Computed values

Formula; Symmetry; Method; Result; measured
cubic potassium hexafluoroaluminate; -; HSE; computed band-gap energy 8.8 eV; -
LiCaAl3N4; I4_1/a, #88; r²SCAN; formation energy from the elements -1.4 eV atom⁻¹; -
RaBaNi2O6; Pmmn; r2SCAN+U; maximum zone-center phonon frequency without the nonanalytic correction 663 cm^-1; -
Lu4O5S; P-3m1; rev-vdW-DF2; formation energy from the elements -3.5 eV atom⁻¹; -
YCI; C2/m, #12; r2SCAN+rVV10; average volume per atom 25 Å³/atom; volume 24.03 Å³/atom (diffraction)
MgCuSn; P4/nmm, #129; r2SCAN, for the best-conducting or the mean polarisation; first plasmon energy Ep (best-conducting or mean polarisation) 1.96 eV; -
Bi2Po3; P-3m1; r2SCAN+D4; "ρ 9.16 g/cm^3; signed distance to the hull of all other phases (positive above) 10 meV per atom"; -
KPdH4; P4/mmm, #123; r2SCAN+rVV10; formation energy from the elements -0.2 eV atom⁻¹; -